DFT results

With SevenNet-l3i5 (machine-learned potential), we obtain for Ag3Li3H5Br (space group P3m1) (remark: doubtful: it relaxed to a cell whose proportions differ from the given one's by over 8%) a lowest optical-branch frequency at the BZ center (negative for an imaginary mode) of -305.4 1/cm.
Calculations on ZrNa2CaS4 (space group Pc) with SevenNet-l3i5 (machine-learned potential) yield a lowest optical-branch frequency at the BZ center (negative for an imaginary mode) of 76.85 1/cm.
Calculations on SnPb2Se3 (space group Immm) with r²SCAN yield a lowest optical-branch frequency at the BZ center (negative for an imaginary mode) of -62.57 1/cm.
With PBE, we obtain for HfTiO4 (space group I41/amd) (on the lattice of HfSiO4) a lowest optical-branch frequency at the BZ center (negative for an imaginary mode) of -119.6 1/cm, a mean high-frequency relative permittivity of 4.921, a directionally averaged long-wavelength refractive index of 2.218 and a Δn (n_e − n_o) of 0.169. In experiments on HfTiO4 (orthorhombic, Pbcn), the refractive index is 2.08 (film, at 550 nm, as deposited, XPS Hf:Ti 0.48:0.52).
With PBE+D3, we obtain for Cd2CaAs2 (space group P-3m1) a lowest optical-branch frequency at the BZ center (negative for an imaginary mode) of 69.49 1/cm.
Calculations on TaAlBa2O6 (space group P4/mmm) with PBEsol yield a lowest optical-branch frequency at the BZ center (negative for an imaginary mode) of 108.1 1/cm.
Calculations on PbS2 (space group P4_2/nmc) with PBE+D3(BJ) yield a lowest optical-branch frequency at the BZ center (negative for an imaginary mode) of -29.93 1/cm.
With PET-MAD-S 1.6+D3(BJ) (machine-learned potential), we obtain for BiLi3Te3 (space group R3c) a lowest optical-branch frequency at the BZ center (negative for an imaginary mode) of 24.47 1/cm.
With GFN1-xTB (tight binding), we obtain for B2NP (space group R3m) (-1.5% biaxial strain in the (0001) plane) a lowest optical-branch frequency at the BZ center (negative for an imaginary mode) of 280.7 1/cm.
Calculations on an atomically thin sheet of MoWSe4 (+1.6% uniaxial strain along a shortest lattice vector) with PET-OMat-S (machine-learned potential) yield a lowest optical-branch frequency at the BZ center (negative for an imaginary mode) of 99.47 1/cm.
Calculations on Al2AgCo (space group P4/mmm) (-2% biaxial strain in the (001) plane) with PBEsol yield a lowest optical-branch frequency at the BZ center (negative for an imaginary mode) of 85.55 1/cm.
With PBEsol, we obtain for Ge3Si5 (space group Cmm2) (+0.8% uniaxial strain along [010]) a lowest optical-branch frequency at the BZ center (negative for an imaginary mode) of 84.69 1/cm.
Calculations on NbTaP2 (space group Imm2) with r²SCAN yield a lowest optical-branch frequency at the BZ center (negative for an imaginary mode) of 161.0 1/cm.
Calculations on AlGaO3 (space group R32) with LDA yield a lowest optical-branch frequency at the BZ center (negative for an imaginary mode) of 202.3 1/cm, a mean high-frequency relative permittivity of 3.697, a directionally averaged long-wavelength refractive index of 1.923 and a Δn (n_e − n_o) of -0.027.
With CHGNet 0.3.0 (machine-learned potential), we obtain for SrCaRu2O6 (space group P4/mmm) a lowest optical-branch frequency at the BZ center (negative for an imaginary mode) of -214.2 1/cm.
Calculations on Zr2HfGeSe8 (space group Pmm2) with MACE-MPA-0 (machine-learned potential) yield a lowest optical-branch frequency at the BZ center (negative for an imaginary mode) of -75.27 1/cm.
With MACE-MPA-0 (machine-learned potential), we obtain for Fe2Ni5 (space group R-3m) a lowest optical-branch frequency at the BZ center (negative for an imaginary mode) of 61.25 1/cm.
Calculations on InGaAlN3 (space group Cm) with MACE-MPA-0 (machine-learned potential) yield a lowest optical-branch frequency at the BZ center (negative for an imaginary mode) of 128.6 1/cm.
Calculations on an atomically thin sheet of WS2 with Stillinger-Weber (force field) yield a lowest optical-branch frequency at the BZ center (negative for an imaginary mode) of 276.9 1/cm.
With SevenNet-l3i5 (machine-learned potential), we obtain for CoAlO3 (space group Pm-3m) a lowest optical-branch frequency at the BZ center (negative for an imaginary mode) of -416.6 1/cm.
Calculations on Zn3CdS2Se2 (space group R3m) with MACE-MPA-0 (machine-learned potential) yield a lowest optical-branch frequency at the BZ center (negative for an imaginary mode) of 37.22 1/cm.
With PBEsol, we obtain for C (space group Fd-3m) (+2% biaxial strain in the (001) plane, other dimensions held) a lowest optical-branch frequency at the BZ center (negative for an imaginary mode) of 1250 1/cm.
Calculations on TiTaRuCu (space group P4mm) with PBEsol yield a lowest optical-branch frequency at the BZ center (negative for an imaginary mode) of 112.5 1/cm.
With GFN1-xTB (tight binding), we obtain for CaF2-type CoSi2 (-0.75% biaxial strain in the (110) plane) a lowest optical-branch frequency at the BZ center (negative for an imaginary mode) of 308.0 1/cm.
With SevenNet-l3i5 (machine-learned potential), we obtain for AlZnW2 (space group P4/mmm) a lowest optical-branch frequency at the BZ center (negative for an imaginary mode) of 80.82 1/cm.
Calculations on cubic TaKO3 (+2.4% biaxial strain in the (111) plane, other dimensions held) with PBE yield a lowest optical-branch frequency at the BZ center (negative for an imaginary mode) of -202.5 1/cm.
Calculations on WO3 (space group Pm-3m) (+1.6% uniaxial strain along [001], other dimensions held) with PBEsol yield a lowest optical-branch frequency at the BZ center (negative for an imaginary mode) of -346.4 1/cm.
With LDA, we obtain for TiZrPb2O6 (space group P4mm) a lowest optical-branch frequency at the BZ center (negative for an imaginary mode) of -30.27 1/cm, a mean high-frequency relative permittivity of 6.835 and a directionally averaged long-wavelength refractive index of 2.614. In experiments on PbZr0.5Ti0.5O3 (alloy, P4mm), the refractive index is 2.54 (film, ellipsometry at 633 nm). In experiments on PbZr0.5Ti0.5O3 (perovskite, P4mm), the electronic permittivity is 5.64 (film, spectroscopic ellipsometry).
With PBE, we obtain for GeSnO3 (space group Amm2) a lowest optical-branch frequency at the BZ center (negative for an imaginary mode) of -218.7 1/cm, a mean high-frequency relative permittivity of 5.432 and a directionally averaged long-wavelength refractive index of 2.331.
With PBEsol, we obtain for InAl2AsSb2 (space group Cm) a lowest optical-branch frequency at the BZ center (negative for an imaginary mode) of 47.91 1/cm.
With MACE-MPA-0 (machine-learned potential), we obtain for AlB2-type LuSi2 (+1.5% biaxial strain in the (0001) plane, other dimensions held) a lowest optical-branch frequency at the BZ center (negative for an imaginary mode) of 138.9 1/cm.
With r²SCAN, we obtain for SbBP2 (space group P3m1) a lowest optical-branch frequency at the BZ center (negative for an imaginary mode) of 84.86 1/cm.